Relaxed structures from a DFT study of Ca on Y's site in YF3 (Pnma)

They can include metastable forms and reference structures, such as a clean host or a free molecule. Learned potentials proposed many of the starting structures, and made any amorphous part.

A periodic cell (1 Ca, 72 F and 23 Y atoms, net moment 1 μB), relaxed in DD-RSH-CAM:
96
Lattice="6.3732 -6.8609 4.3766 -6.3732 -6.8609 -4.3766 6.3732 0 -8.7532" pbc="T T T"
F 2.323 -6.41 -11.531
Y 2.371 -8.556 -10.693
F 1.076 -7.279 -9.329
F 3.061 -5.145 -9.077
Y 5.542 -8.608 -8.982
Y 5.542 -1.681 -8.982
Y 0.876 -5.145 -8.498
F 3.338 -8.572 -8.327
F -0.997 -6.443 -8.253
F 5.241 -10.697 -8.192
F 5.348 -6.413 -8.185
F 5.348 -3.876 -8.185
F 8.696 -10.74 -7.155
F 2.137 -10.731 -7.106
F 2.143 -6.421 -7.097
F 8.531 -6.43 -7.116
F 2.143 -3.869 -7.097
F 8.531 -3.86 -7.116
F 0.143 -8.561 -6.982
Y 4.023 -12.006 -6.854
F 6.537 -8.585 -6.946
F 6.537 -1.704 -6.946
Y 4.034 -5.145 -6.802
Y 2.332 -8.58 -6.306
Y 8.744 -8.594 -6.317
Y 2.332 -1.71 -6.306
F -0.199 -5.145 -6.195
F 6.168 -12.006 -6.105
F 6.218 -5.145 -6.14
F 4.2 -9.843 -6
F 4.215 -7.298 -6.01
F -2.207 -7.184 -5.977
F 4.215 -2.991 -6.01
F 4.2 -0.447 -6
F 7.45 -9.872 -4.952
F 1.02 -9.851 -4.923
F 1.011 -7.288 -4.934
F 7.419 -7.307 -4.924
F 1.011 -3.002 -4.934
F 7.419 -2.983 -4.924
F 3.052 -12.006 -4.773
F -3.195 -5.145 -4.8
F 3.018 -5.145 -4.785
F 9.37 -5.145 -4.796
Y 5.546 -8.557 -4.668
Y 5.546 -1.733 -4.668
Y -0.858 -8.56 -4.649
Y 0.779 -12.006 -4.078
Y 0.828 -5.145 -4.134
Y 7.213 -5.145 -4.109
F -3.015 -8.577 -3.977
F 3.359 -8.595 -3.955
F 9.711 -8.578 -3.95
F 3.359 -1.694 -3.955
F -1.082 -10.717 -3.87
F 5.376 -10.707 -3.876
F 11.614 -6.454 -3.816
F -1.059 -6.404 -3.785
F 5.336 -6.419 -3.833
F -1.059 -3.886 -3.785
F 5.336 -3.871 -3.833
F 2.149 -6.421 -2.757
F 2.149 -3.869 -2.756
F 2.149 -13.261 -2.741
Y 4.054 -12.006 -2.716
F 2.149 -10.75 -2.741
F 8.51 -6.419 -2.73
F 0.166 -8.578 -2.636
F 6.516 -8.589 -2.605
F 0.166 -1.712 -2.636
Y 4.022 -5.145 -2.45
Y -2.252 -5.145 -2.251
F -0.192 -12.006 -1.888
Y 2.315 -8.577 -1.934
Y 2.316 -1.712 -1.934
F -0.09 -5.145 -1.754
F 6.19 -5.145 -1.769
F 4.21 -7.343 -1.667
F 4.21 -2.947 -1.667
F 4.166 -9.967 -1.601
F -2.152 -9.841 -1.648
F -2.098 -7.317 -1.577
F -2.098 -2.973 -1.577
F 1.029 -7.296 -0.55
F 1.029 -2.994 -0.55
F 1.04 -9.823 -0.55
F 7.393 -7.3 -0.546
F 1.04 -0.467 -0.549
F 3.021 -5.145 -0.426
Y 5.516 -8.59 -0.273
Ca 0.71 -12.006 0.343
Y 0.861 -5.145 0.289
F 3.358 -8.574 0.4
F 5.292 -6.434 0.506
Y 4.031 -5.145 1.938
F 4.221 -7.309 2.729

A periodic cell (1 Ca, 72 F and 23 Y atoms, charge -1), relaxed in DD-RSH-CAM with forces of up to 0.18 eV/Å left:
96
Lattice="6.3732 -6.8609 4.3766 -6.3732 -6.8609 -4.3766 6.3732 0 -8.7532" pbc="T T T"
F 2.192 -6.455 -11.459
Y 2.349 -8.554 -10.69
F 1.029 -7.307 -9.286
F 3.03 -5.144 -9.15
Y 5.531 -8.607 -9
Y 5.532 -1.683 -9
Y 0.838 -5.145 -8.496
F 3.336 -8.568 -8.336
F 5.277 -10.699 -8.196
F -1.032 -6.434 -8.165
F 5.338 -6.423 -8.186
F 5.338 -3.866 -8.186
F 2.161 -10.729 -7.124
F 8.565 -10.696 -7.083
F 2.152 -6.422 -7.112
F 8.518 -6.424 -7.131
F 2.152 -3.867 -7.111
F 8.518 -3.865 -7.132
F 0.165 -8.589 -6.973
F 6.526 -8.563 -6.956
F 6.525 -1.726 -6.954
Y 4.066 -12.006 -6.838
Y 4.027 -5.146 -6.835
Y 2.348 -8.582 -6.304
Y 8.72 -8.597 -6.314
Y 2.347 -1.706 -6.303
F -0.15 -5.145 -6.136
F 6.204 -5.144 -6.141
F 6.132 -12.006 -6.039
F 4.212 -9.839 -5.989
F -2.145 -7.317 -6.012
F 4.216 -7.296 -6.006
F 4.215 -2.994 -6.006
F 4.213 -0.451 -5.99
F 1.04 -9.858 -4.926
F 7.401 -9.844 -4.909
F 1.045 -7.303 -4.937
F 7.408 -7.3 -4.926
F 1.045 -2.986 -4.937
F 7.409 -2.989 -4.926
F 3.013 -12.006 -4.789
F -3.201 -5.145 -4.758
F 3.027 -5.144 -4.792
F 9.367 -5.146 -4.824
Y -0.841 -8.577 -4.643
Y 5.53 -8.576 -4.634
Y 5.531 -1.713 -4.635
Y 0.835 -12.005 -4.081
Y 0.843 -5.146 -4.105
Y 7.225 -5.145 -4.117
F -3.015 -8.591 -3.972
F 3.348 -8.569 -3.957
F 9.71 -8.583 -3.96
F 3.348 -1.72 -3.959
F -1.062 -10.723 -3.873
F 5.342 -10.717 -3.788
F 11.651 -6.452 -3.821
F -1.007 -6.433 -3.824
F 5.343 -6.419 -3.825
F -1.007 -3.856 -3.824
F 5.342 -3.87 -3.825
F 2.167 -13.283 -2.728
F 2.167 -10.729 -2.728
F 2.156 -6.417 -2.745
F 8.534 -6.421 -2.747
F 2.156 -3.872 -2.745
F 0.176 -8.579 -2.637
F 6.538 -8.561 -2.596
F 0.175 -1.71 -2.636
Y -2.381 -5.145 -2.489
Y 4.035 -12.005 -2.416
Y 4.034 -5.146 -2.448
F -0.182 -12.006 -1.907
Y 2.335 -8.575 -1.917
Y 2.334 -1.715 -1.916
F -0.17 -5.144 -1.783
F 6.217 -5.145 -1.776
F -2.16 -9.847 -1.655
F 4.22 -7.296 -1.653
F 4.22 -2.993 -1.654
F 4.228 -9.834 -1.635
F -2.123 -7.31 -1.629
F -2.123 -2.978 -1.629
F 1.032 -9.774 -0.565
F 1.019 -7.274 -0.568
F 1.02 -3.016 -0.567
F 1.033 -0.516 -0.564
F 7.412 -7.292 -0.549
F 3.013 -5.145 -0.429
Y 5.532 -8.573 -0.267
Ca 0.864 -12.005 0.209
Y 0.831 -5.145 0.25
F 3.357 -8.559 0.404
F 5.311 -6.428 0.504
Y 4.034 -5.144 1.924
F 4.213 -7.304 2.721

A periodic cell (1 Ca, 72 F and 23 Y atoms, net moment 1 μB), relaxed in DD-RSH-CAM:
96
Lattice="6.3732 -6.8609 4.3766 -6.3732 -6.8609 -4.3766 6.3732 0 -8.7532" pbc="T T T"
F 2.182 -6.402 -11.473
Y 2.324 -8.557 -10.706
F 1.016 -7.31 -9.305
F 2.955 -5.131 -9.284
Y 5.494 -8.595 -8.977
Y 5.505 -1.748 -9.032
Y 0.836 -5.149 -8.503
F 3.345 -8.557 -8.334
F 5.301 -10.714 -8.227
F -1.033 -6.428 -8.159
F 5.305 -6.414 -8.21
F 5.284 -3.878 -8.243
F 8.209 -10.469 -7.412
F 2.174 -10.718 -7.12
F 2.166 -6.412 -7.132
F 8.513 -6.38 -7.109
F 2.168 -3.865 -7.146
F 8.509 -3.846 -7.142
F 0.167 -8.589 -6.952
F 6.519 -1.738 -6.995
F 6.498 -8.486 -6.945
Y 4.062 -12.007 -6.828
Y 4.03 -5.143 -6.811
Y 2.351 -8.579 -6.305
Y 8.707 -8.439 -6.271
Y 2.35 -1.699 -6.309
F 6.211 -5.128 -6.171
F 6.141 -12.02 -6.065
F -0.138 -5.155 -6.129
F 4.228 -9.836 -5.999
F -2.136 -7.319 -5.992
F 4.209 -7.292 -5.995
F 4.219 -2.984 -6.021
F 4.211 -0.446 -5.984
F 7.426 -9.846 -5
F 1.063 -9.857 -4.896
F 1.075 -7.321 -4.912
F 7.403 -7.263 -4.901
F 1.061 -2.985 -4.939
F 7.406 -2.978 -4.927
F 3.028 -11.994 -4.757
F 3.038 -5.144 -4.791
F 9.367 -5.145 -4.836
F -3.163 -5.139 -4.686
Y -0.821 -8.595 -4.635
Y 5.533 -8.572 -4.633
Y 5.522 -1.707 -4.623
Y 0.857 -12.005 -4.083
Y 0.883 -5.148 -4.125
Y 7.225 -5.117 -4.102
F -3.014 -8.582 -3.97
F 9.691 -8.565 -4.009
F -1.051 -10.712 -3.871
F 3.375 -8.576 -3.932
F 3.351 -1.72 -3.946
F 5.365 -10.71 -3.786
F -0.955 -6.48 -3.804
F 11.618 -6.502 -3.835
F 5.345 -6.402 -3.827
F -0.971 -3.884 -3.808
F 5.338 -3.86 -3.825
F 2.161 -13.274 -2.676
F 2.17 -10.72 -2.663
F 2.17 -6.424 -2.723
F 8.542 -6.408 -2.74
F 2.172 -3.882 -2.743
F 6.562 -8.562 -2.612
F 0.143 -1.741 -2.601
F 0.2 -8.686 -2.489
Y -2.302 -5.223 -2.509
Y 4.052 -12.008 -2.4
Y 4.058 -5.144 -2.43
F -0.173 -11.984 -1.912
Y 2.398 -8.546 -1.912
Y 2.351 -1.741 -1.921
F -0.163 -5.182 -1.772
F 6.239 -5.129 -1.776
F 4.259 -7.294 -1.652
F -2.323 -3.038 -1.729
F -2.174 -9.843 -1.649
F 4.252 -9.836 -1.606
F -2.125 -7.325 -1.646
F 4.232 -2.996 -1.639
F 1.008 -3.057 -0.58
F 1.019 -0.582 -0.556
F 1.027 -7.334 -0.52
F 7.43 -7.297 -0.53
F 3.018 -5.155 -0.411
F 1.214 -9.89 -0.333
Y 5.553 -8.568 -0.245
Ca 0.782 -12.199 0.136
Y 0.823 -5.147 0.258
F 3.362 -8.512 0.408
F 5.332 -6.413 0.51
Y 4.031 -5.107 1.901
F 4.24 -7.294 2.703

A periodic cell (1 Ca, 72 F and 23 Y atoms, charge +1, net moment 2 μB), relaxed in DD-RSH-CAM with forces of up to 0.12 eV/Å left:
96
Lattice="6.3732 -6.8609 4.3766 -6.3732 -6.8609 -4.3766 6.3732 0 -8.7532" pbc="T T T"
F 2.363 -6.418 -11.466
Y 2.387 -8.565 -10.646
F 1.067 -7.269 -9.31
Y 5.556 -8.63 -8.977
F 3.062 -5.145 -9.049
Y 5.556 -1.66 -8.977
F 3.328 -8.596 -8.368
Y 0.854 -5.145 -8.44
F 5.27 -10.723 -8.195
F -1.028 -6.445 -8.244
F 5.34 -6.415 -8.207
F 5.34 -3.874 -8.207
Ca 7.163 -12.006 -8.06
F 2.112 -10.746 -7.118
F 8.736 -10.732 -7.089
F 2.141 -6.417 -7.083
F 8.477 -6.432 -7.127
F 2.141 -3.873 -7.083
F 8.477 -3.858 -7.127
F 6.563 -8.621 -6.96
F 0.121 -8.544 -6.994
F 6.563 -1.669 -6.96
Y 3.996 -12.006 -6.904
Y 4.036 -5.145 -6.795
Y 2.32 -8.564 -6.337
Y 8.76 -8.586 -6.269
Y 2.32 -1.725 -6.337
F -0.205 -5.145 -6.21
F 6.214 -5.145 -6.172
F 6.142 -12.006 -6.055
F 4.183 -9.844 -6.029
F 4.214 -7.308 -6.038
F -2.254 -7.172 -5.96
F 4.214 -2.982 -6.038
F 4.183 -0.446 -6.03
F 1.01 -9.837 -4.991
F -5.355 -7.23 -4.971
F 7.44 -9.882 -4.933
F 1.001 -7.287 -4.934
F 7.404 -7.309 -4.93
F 1.001 -3.002 -4.934
F 7.404 -2.981 -4.93
F 3.088 -12.006 -4.83
F -3.23 -5.145 -4.793
F 3.018 -5.145 -4.772
F 9.353 -5.145 -4.846
Y 5.531 -8.567 -4.676
Y 5.532 -1.723 -4.676
Y -0.864 -8.549 -4.628
Y 0.887 -12.006 -4.334
Y 7.196 -5.145 -4.156
Y 0.819 -5.145 -4.143
F 3.359 -8.592 -3.952
F 9.701 -8.554 -3.991
F 3.359 -1.698 -3.952
F 5.345 -10.705 -3.868
F -3.009 -8.594 -3.938
F 5.311 -6.42 -3.857
F 5.311 -3.869 -3.857
F -1.066 -6.399 -3.779
F 11.643 -6.427 -3.819
F -1.066 -3.89 -3.779
F -0.938 -10.776 -3.747
F 2.108 -13.245 -2.821
F 2.108 -10.767 -2.821
Y 4.028 -12.006 -2.71
F 2.141 -6.426 -2.745
F 8.485 -6.405 -2.742
F 2.141 -3.864 -2.745
F 0.173 -8.584 -2.635
F 6.494 -8.607 -2.618
F 0.173 -1.705 -2.635
Y 3.986 -5.145 -2.499
Y -2.209 -5.145 -2.205
Y 2.315 -8.593 -1.946
F 6.171 -5.145 -1.86
Y 2.315 -1.697 -1.946
F -0.061 -5.145 -1.763
F 0.01 -12.006 -1.664
F -2.137 -9.92 -1.658
F 4.119 -9.979 -1.584
F -2.064 -7.346 -1.576
F 4.216 -7.319 -1.619
F 4.216 -2.97 -1.619
F -2.064 -2.943 -1.576
F 1.018 -9.92 -0.594
F 7.383 -7.313 -0.614
F 1.03 -7.33 -0.548
F 1.03 -2.96 -0.548
F 3.053 -5.145 -0.367
Y 5.509 -8.602 -0.251
Y 0.816 -5.145 0.271
F 3.364 -8.557 0.439
F 5.435 -6.375 0.629
Y 3.902 -5.145 1.818
F 4.237 -7.23 2.718

A periodic cell (72 F and 24 Y atoms), relaxed in HSE06 with forces of up to 0.11 eV/Å left:
96
Lattice="6.3732 -6.8609 4.3766 -6.3732 -6.8609 -4.3766 6.3732 0 -8.7532" pbc="T T T"
F 2.142 -6.43 -11.475
Y 2.348 -8.58 -10.668
F 1.048 -7.299 -9.287
F 3.037 -5.149 -9.145
Y 5.533 -8.58 -9.013
Y 5.532 -1.72 -9.013
Y 0.836 -5.149 -8.481
F 3.338 -8.578 -8.35
F 5.327 -10.731 -8.212
F -1.051 -6.43 -8.217
F 5.328 -6.431 -8.208
F 5.327 -3.869 -8.211
F 2.137 -10.733 -7.095
F 8.513 -10.728 -7.097
F 2.139 -6.428 -7.098
F 8.512 -6.427 -7.097
F 2.138 -3.869 -7.099
F 8.513 -3.868 -7.101
F 0.148 -8.577 -6.964
F 6.522 -8.581 -6.955
F 6.519 -1.719 -6.953
Y 4.026 -12.008 -6.828
Y 4.023 -5.148 -6.829
Y 2.341 -8.58 -6.298
Y 8.72 -8.578 -6.291
Y 2.343 -1.718 -6.294
F 6.223 -12.01 -6.162
F -0.148 -5.15 -6.175
F 6.22 -5.147 -6.161
F 4.228 -9.86 -6.024
F -2.146 -7.3 -6.027
F 4.23 -7.301 -6.024
F 4.23 -2.998 -6.026
F 4.231 -0.438 -6.029
F 1.041 -9.861 -4.913
F 7.42 -9.859 -4.908
F -5.328 -7.303 -4.906
F 1.044 -7.301 -4.912
F 7.418 -7.298 -4.91
F 1.043 -2.999 -4.914
F 7.423 -3.001 -4.911
F 3.038 -12.013 -4.76
F 9.411 -5.15 -4.764
F -3.338 -5.148 -4.773
F 3.036 -5.149 -4.772
Y -0.842 -8.581 -4.642
Y 5.532 -8.581 -4.64
Y 5.535 -1.719 -4.645
Y 0.826 -12.01 -4.109
Y 0.841 -5.15 -4.114
Y 7.209 -5.148 -4.105
F -3.033 -8.578 -3.969
F 3.335 -8.581 -3.976
F 9.707 -8.579 -3.976
F 3.334 -1.715 -3.98
F -1.055 -10.728 -3.832
F 5.322 -10.729 -3.837
F -1.048 -6.427 -3.839
F 5.326 -6.429 -3.837
F 11.701 -6.429 -3.837
F -1.044 -3.87 -3.835
F 5.326 -3.867 -3.837
F 2.13 -13.288 -2.722
F 2.132 -10.73 -2.726
F 2.135 -6.43 -2.725
F 8.509 -6.428 -2.718
F 2.134 -3.867 -2.727
F 0.148 -8.578 -2.586
F 6.52 -8.579 -2.583
F 0.147 -1.715 -2.585
Y 4.019 -12.009 -2.455
Y -2.347 -5.148 -2.45
Y 4.022 -5.148 -2.454
Y 2.344 -8.581 -1.923
Y 2.342 -1.718 -1.926
F -0.152 -12.013 -1.79
F -0.156 -5.153 -1.784
F 6.212 -5.15 -1.783
F -2.142 -9.86 -1.641
F 4.226 -9.862 -1.644
F -2.139 -7.299 -1.646
F 4.227 -7.301 -1.65
F -2.141 -2.999 -1.646
F 4.226 -2.998 -1.647
F 1.044 -9.86 -0.535
F 1.046 -7.303 -0.533
F 7.415 -7.299 -0.533
F 1.045 -2.997 -0.536
F 3.028 -5.151 -0.402
Y 5.529 -8.579 -0.266
Y 0.841 -12.009 0.27
Y 0.838 -5.149 0.265
F 3.338 -8.579 0.408
F 5.316 -6.428 0.541
Y 4.022 -5.149 1.93
F 4.233 -7.299 2.732

A periodic cell (1 Ca, 72 F and 23 Y atoms, charge +1, net moment 2 μB), relaxed in HSE06:
96
Lattice="6.3732 -6.8609 4.3766 -6.3732 -6.8609 -4.3766 6.3732 0 -8.7532" pbc="T T T"
F 2.325 -6.432 -11.505
Y 2.382 -8.568 -10.653
F 1.071 -7.266 -9.31
F 3.056 -5.145 -9.076
Y 5.538 -8.616 -8.984
Y 5.538 -1.674 -8.984
Y 0.84 -5.145 -8.453
F 3.311 -8.586 -8.38
Ca 7.16 -12.006 -8.158
F 5.256 -10.71 -8.209
F -1.047 -6.456 -8.233
F 5.335 -6.421 -8.218
F 5.335 -3.868 -8.218
F 2.103 -10.735 -7.104
F 8.698 -10.719 -7.128
F 2.128 -6.422 -7.079
F 8.487 -6.432 -7.105
F 2.128 -3.868 -7.079
F 8.487 -3.858 -7.105
F 6.551 -8.617 -6.961
F 0.105 -8.538 -6.972
F 6.551 -1.673 -6.961
Y 4.007 -12.006 -6.895
Y 4.028 -5.144 -6.815
Y 2.324 -8.568 -6.327
Y 8.755 -8.583 -6.276
Y 2.324 -1.722 -6.326
F -0.186 -5.145 -6.208
F 6.224 -5.145 -6.18
F 6.157 -12.006 -6.074
F 4.227 -7.303 -6.05
F 4.228 -2.986 -6.051
F 4.197 -9.844 -6.036
F 4.197 -0.445 -6.036
F -2.243 -7.167 -5.945
F 1.023 -9.838 -4.962
F -5.368 -7.193 -4.996
F 7.444 -9.884 -4.933
F 1.025 -7.289 -4.913
F 7.415 -7.305 -4.919
F 1.025 -3.001 -4.913
F 7.415 -2.985 -4.919
F 3.082 -12.006 -4.818
F -3.188 -5.144 -4.807
F 3.032 -5.145 -4.762
F 9.375 -5.145 -4.808
Y 5.537 -8.57 -4.68
Y 5.537 -1.72 -4.68
Y -0.855 -8.559 -4.622
Y 0.884 -12.006 -4.286
Y 0.825 -5.144 -4.136
Y 7.192 -5.144 -4.135
F -3.03 -8.594 -3.961
F 3.348 -8.584 -3.96
F 9.684 -8.564 -4.003
F 3.348 -1.705 -3.961
F 5.326 -10.695 -3.856
F 5.305 -6.428 -3.859
F 5.305 -3.862 -3.859
F -0.962 -10.76 -3.756
F -1.057 -6.411 -3.792
F 11.629 -6.441 -3.832
F -1.057 -3.878 -3.792
F 2.116 -13.267 -2.809
F 2.117 -10.745 -2.809
Y 4.019 -12.006 -2.67
F 2.136 -6.428 -2.727
F 8.476 -6.415 -2.728
F 2.136 -3.862 -2.727
F 0.158 -8.578 -2.609
F 6.478 -8.612 -2.595
F 0.158 -1.712 -2.609
Y 4.001 -5.144 -2.489
Y -2.238 -5.145 -2.263
Y 2.319 -8.579 -1.946
Y 2.319 -1.711 -1.946
F -0.064 -5.145 -1.773
F 6.185 -5.145 -1.84
F 0.036 -12.006 -1.673
F -2.127 -9.903 -1.664
F 4.13 -9.984 -1.567
F -2.071 -7.335 -1.605
F 4.231 -7.319 -1.63
F -2.071 -2.954 -1.605
F 4.231 -2.971 -1.63
F 1.005 -9.958 -0.62
F 7.396 -7.312 -0.585
F 1.046 -7.34 -0.527
F 1.046 -2.95 -0.528
F 3.068 -5.145 -0.367
Y 5.519 -8.592 -0.245
Y 0.832 -5.144 0.279
F 3.343 -8.556 0.415
F 5.411 -6.391 0.62
Y 3.936 -5.144 1.864
F 4.246 -7.247 2.712

A periodic cell (1 Ca, 72 F and 23 Y atoms, charge +1, net moment 2 μB), relaxed in DD-RSH-CAM with forces of up to 0.15 eV/Å left:
96
Lattice="6.3732 -6.8609 4.3766 -6.3732 -6.8609 -4.3766 6.3732 0 -8.7532" pbc="T T T"
Y 2.387 -8.534 -10.701
F 1.099 -7.156 -9.401
F 3.067 -5.129 -9.054
Y 5.553 -8.515 -8.974
Y 5.528 -1.684 -8.971
F -0.975 -6.399 -8.379
F 3.367 -8.577 -8.294
Y 0.932 -5.127 -8.331
F 5.362 -6.403 -8.165
F 5.355 -3.866 -8.168
F 5.435 -10.801 -7.942
F 2.063 -10.761 -7.114
F 8.651 -10.725 -7.119
F 2.183 -6.425 -7.065
F 8.516 -6.41 -7.09
F 8.564 -3.841 -7.094
F 0.17 -8.517 -7.035
F 2.176 -3.875 -7.032
Y 3.853 -12.092 -6.918
F 6.52 -8.594 -6.937
F 6.54 -1.688 -6.929
Y 4.076 -5.145 -6.768
F 6.118 -11.712 -6.425
Y 2.33 -8.596 -6.296
Y 8.731 -8.603 -6.297
F -0.153 -5.173 -6.252
Y 2.315 -1.726 -6.277
F 6.236 -5.128 -6.141
F 4.137 -9.903 -6.001
F 4.225 -7.323 -5.994
F -2.177 -7.24 -6.049
F 4.232 -2.98 -6.005
F 4.179 -0.426 -6.042
F 0.989 -9.85 -4.942
F 7.436 -9.912 -4.907
F 1.021 -7.296 -4.931
F 7.388 -7.321 -4.927
F -3.018 -4.789 -4.946
F 1.021 -3.006 -4.916
F 7.439 -2.945 -4.926
F 2.992 -12.072 -4.811
F 3.034 -5.151 -4.768
Y -0.864 -8.551 -4.654
Y 5.531 -8.589 -4.66
F 9.399 -5.152 -4.723
Y 5.563 -1.725 -4.694
Y 0.744 -12.002 -4.093
Y 0.836 -5.159 -4.116
Y 7.161 -5.153 -4.129
F -2.991 -8.592 -3.956
F 3.366 -1.672 -3.979
F 5.349 -10.75 -3.89
F 3.369 -8.63 -3.927
F 9.692 -8.572 -3.932
F -1.101 -10.702 -3.839
F -1.065 -6.382 -3.816
F 5.319 -6.431 -3.825
F 11.65 -6.44 -3.825
F 5.337 -3.868 -3.843
F -0.983 -3.85 -3.731
F -4.008 -6.382 -2.885
F 2.137 -10.752 -2.792
F 2.11 -13.268 -2.717
Y 4.016 -12.104 -2.749
F 8.405 -6.463 -2.739
F 2.15 -6.437 -2.746
F 2.145 -3.879 -2.746
F 6.487 -8.648 -2.588
F 0.14 -8.536 -2.631
F 0.16 -1.694 -2.604
Y 4.01 -5.159 -2.441
Y -2.271 -5.111 -2.285
F -0.193 -12.018 -1.901
Y 2.273 -8.581 -1.95
Y 2.32 -1.736 -1.945
F 6.153 -5.155 -1.762
F 4.202 -7.431 -1.662
F -0.109 -5.172 -1.732
F 4.214 -2.967 -1.669
F -2.118 -7.298 -1.573
F -2.11 -2.965 -1.57
F 4.107 -10.121 -1.496
F -2.107 -9.885 -1.514
F 0.974 -9.81 -0.58
F 1.043 -7.285 -0.536
F 7.374 -7.308 -0.531
F 1.037 -3.004 -0.542
F 1.055 -0.511 -0.549
F 3.021 -5.155 -0.421
Y 5.523 -8.579 -0.204
Ca 0.892 -12.057 0.117
Y 0.873 -5.12 0.282
F 3.352 -8.59 0.422
F 5.264 -6.432 0.508
Y 4.02 -5.155 1.93
F 4.209 -7.3 2.743
